Simulation summary

1. ZrSiC2 (space group P3m1): PBEsol volume per atom 13.2 Å³ per atom
2. CdK4Cl6 (space group R-3c), (0001)-plane biaxial strain: +1.5%: MACE-MPA-0 (machine-learned potential) volume per atom 31.1 Å³ per atom; vs measured: unstrained CdK4Cl6 (R-3c): volume 28.19 Å³/atom (diffraction)
3. RbKSrCr2O8 (space group R3m), +4.5% biaxial strain in the (0001) plane: SevenNet-0 (machine-learned potential) volume per atom 17.5 Å³ per atom
4. LaMn2SiGeC (space group P4mm): PET-OMat-S (machine-learned potential) volume per atom 14.4 Å³ per atom
5. MgPbS2 (space group Pmmn): r2SCAN volume per atom 23.1 Å³ per atom
6. CuBS2 (space group I-42d), -1.6% biaxial strain in the (100) plane: r2SCAN volume per atom 13.8 Å³ per atom
7. Mo9Ta2 (space group C2/m): PET-OMat-S (machine-learned potential) volume per atom 16.2 Å³ per atom
8. Cu2Cd3Ca2 (space group C2/m), (001)-plane biaxial strain: +0.8%: PBEsol volume per atom 21.2 Å³ per atom
9. Sc2Sb2Se3Te3 (space group Pm), at 4 GPa: HSE06+D3 volume per atom 25.4 Å³ per atom
10. SrCaTi4O10 (space group P1), -2% biaxial strain in the (100) plane: rigid-ion Morse (force field) volume per atom 12.7 Å³ per atom
11. Y4SeS2 (space group R-3m): MACE-MPA-0 (machine-learned potential) volume per atom 24.3 Å³ per atom
12. Ge3As2Sb (space group C2/m), +1.5% biaxial strain in the (001) plane: PBEsol+D3 (remark: doubtful: it relaxed to a cell whose proportions differ from the given one's by over 8%) volume per atom 24.6 Å³ per atom
13. Zr3SiO8 (space group I-42m): vdW-DF volume per atom 11.3 Å³ per atom
14. GaInLa4N2 (space group P-6m2): r2SCAN volume per atom 25.1 Å³ per atom
15. AuGeSb (space group F-43m), +3% uniaxial strain along [110]: PBEsol volume per atom 23.1 Å³ per atom
16. Cd6S2Se3Te (space group Cm), -1.6% biaxial strain in the (001) plane: r2SCAN volume per atom 28.3 Å³ per atom
17. Ni2Co2RuSi10 (space group R3m), under uniaxial strain of +1.2% in the [0001] direction: PBEsol volume per atom 13.1 Å³ per atom
18. FeNaF3 (space group Cmcm), under uniaxial strain of -2% in the [010] direction: PBEsol volume per atom 11.4 Å³ per atom; vs measured: unstrained FeNaF3 (Cmcm): volume 11.95 Å³/atom (300 K, diffraction)
19. InBi2S4I (space group C2/m), (001)-plane biaxial strain: +1.5%: PBEsol volume per atom 27.2 Å³ per atom
20. Nb, under uniaxial strain of -2% in the [001] direction: SevenNet-l3i5 (machine-learned potential) volume per atom 18.2 Å³ per atom; vs measured: unstrained Nb (Im-3m): volume 18.56 Å³/atom (diffraction)
21. Sn4GeSiC2 (space group Pm), under 2 GPa pressure: PBEsol volume per atom 21.4 Å³ per atom
22. monoclinic fergusonite NbLuO4, under uniaxial strain of +1% in the [010] direction: r2SCAN+SOC volume per atom 11.9 Å³ per atom
23. Co2Pu (space group Fd-3m): PBEsol (remark: doubtful) volume per atom 13.8 Å³ per atom; vs measured: volume 14.55 Å³/atom (diffraction)
24. Ir2SrB2 (space group Fddd), (001)-plane biaxial strain: +4.5%: PET-OMAD-S (machine-learned potential) volume per atom 15.7 Å³ per atom; vs measured: unstrained Ir2SrB2 (Fddd): volume 15.19 Å³/atom (diffraction)